PET-OMat-S (machine-learned potential) predicts that Ge₃Sn₈C in P3m1 (-1.5% (0001) biaxial strain) has a V/N of 29.3 Å³/atom.
LDA gives NbMo in Pm3̄m an electronic density of states near the Fermi level (within about 0.2 eV) of 0.555 states/eV per atom, an average Fermi velocity of 8.886 10⁵ m/s and a total-energy difference E − E_Imm2 of -26.92 meV atom⁻¹.
r2SCAN gives Y₃GaSe₂ in Immm (pressurized to 1.5 GPa) a unit-cell parameter a of 3.985 Å, a b lattice parameter of 5.782 Å, a cell parameter along the c axis of 12.58 Å, a ρ_calc of 5.664 g/cc, an avg. NN distance rNN of 2.880 Å and a shortest Se–X distance (X in the first shell) of 2.892 Å.
GLLB-SC gives silicon dioxide in P2₁2₁2₁ (+2% (010) biaxial strain) a calculated direct gap Eg,dir of 9.958 eV. Experimentally, unstrained SiO2 (P42/mnm) has an optical gap of 8.75 eV (single crystal, 290 K, optical absorption threshold).
PET-OMAD-S+D3(BJ) (machine-learned potential) predicts that perfluoropentacene in C2/m (pressurized to 4 GPa) (remark: without LO-TO splitting) has an ω_max(Γ) of 2271 cm-1.
optB88-vdW gives Mn₆NiBi₂ in P6̄2m (-1% (101̄0) biaxial strain) an electronic density of states near the Fermi level (within about 0.2 eV) of 0.516 states/eV per atom and a maximum atom-resolved spin moment of 3.853 μB.
PBEsol gives cubic perovskite PbVO₃ an electronic density of states near the Fermi level (within about 0.2 eV) of 0.358 states/eV per atom, a spin polarization around the Fermi energy of 16.48 % and a maximum atom-resolved spin moment of 0.349 μB.
r2SCAN predicts that magnesium scandium selenide in P4̄2m has an effective mass of electrons of 1.40 m_0.
HISS gives Hf₂Nb₃Te₄ in Cm an electronic density of states near the Fermi level (within about 0.2 eV) of 0.297 states/eV per atom.
PBEsol predicts that MnCr₃Te₄ in P4̄2m has a ρ_calc of 5.918 g/cc, an avg. NN distance rNN of 2.616 Å, a unit-cell parameter a of 5.669 Å, a cell parameter along the c axis of 6.297 Å and a mean first-shell distance ⟨R⟩ for the Cr site of 2.686 Å.
PET-OMAD-S+D3(BJ) (machine-learned potential) gives cinnabar-type mercury(II) oxide (uniaxially strained by +2% along [112̄0]) a V/N of 15.5 Å³/atom. When unstrained HgO (Imm2) is measured, the volume is 16.13 Å³/atom (diffraction).
r2SCAN+D4 gives Ba₅Sb₂OSe in P4/mmm a hole conductivity effective mass (directional harmonic mean) of 0.284 m_0 and a median optical excitation energy of 3.911 eV.
HSE06+D3(BJ) gives C₇H₈N₄Te in P2₁ (remark: doubtful) a hole conductivity effective mass (directional harmonic mean) of 6.573 m_0.
r2SCAN gives Ba₂Al₇Sn in P4̄m2 a V/N of 24.6 Å³/atom.
LDA predicts that Ti₃CrCN in Amm2 (parallel spins) has a V/N of 11.3 Å³/atom.
PBEsol predicts that Zr₂VAu in P4/mmm has a calculated VBM–CBM gap of 0.00 eV.
PBEsol gives Rb₃KCu₂Sb₂ in Pm (uniaxially strained by -3.6% along [100]) (remark: doubtful) a hole conductivity effective mass (directional harmonic mean) of 1.714 m_0.
PBEsol gives LN in C2/m a V/N of 11.8 Å³/atom. As measured, LiNbO3 (R3c) has a volume of 10.61 Å³/atom (293 K, diffraction).
LAK predicts that disilicon dinitride oxide in Cmc2₁ ([100], [010] shear strain component = +2.4%) has a calculated VBM–CBM gap of 5.58 eV.
mBEEF predicts that Ca₃PdGa₃Sn₂ in P6̄2m (remark: doubtful) has an electronic density of states near the Fermi level (within about 0.2 eV) of 0.332 states/eV per atom.
r2SCAN predicts that Pd₂AuAgSn₄ in P3̄m1 (uniaxially strained by +1% along [0001]) (remark: doubtful) has an energy relative to the unstrained structure of 0.407 meV atom⁻¹.
LDA gives MgCdS₂ in P4̄m2 a bulk elastic modulus of 62 GPa.
r2SCAN gives VPt₂Al₄ in R3̄m (uniaxially strained by +3% along [11̄00]) (remark: not the ground state) an electronic density of states near the Fermi level (within about 0.4 eV) of 0.392 states/eV per atom, an energy relative to the unstrained structure of 9.785 meV atom⁻¹ and a σ_uniaxial (tensile > 0) of 6.638 GPa.
r2SCAN+SOC gives ZrPd5Ga in P4/mmm (+1% uniaxial strain along [001]) an electronic density of states near the Fermi level (within about 0.2 eV) of 0.165 states/eV per atom, an energy relative to the unstrained structure of 0.590 meV atom⁻¹ and a σ_uniaxial (tensile > 0) of 1.105 GPa.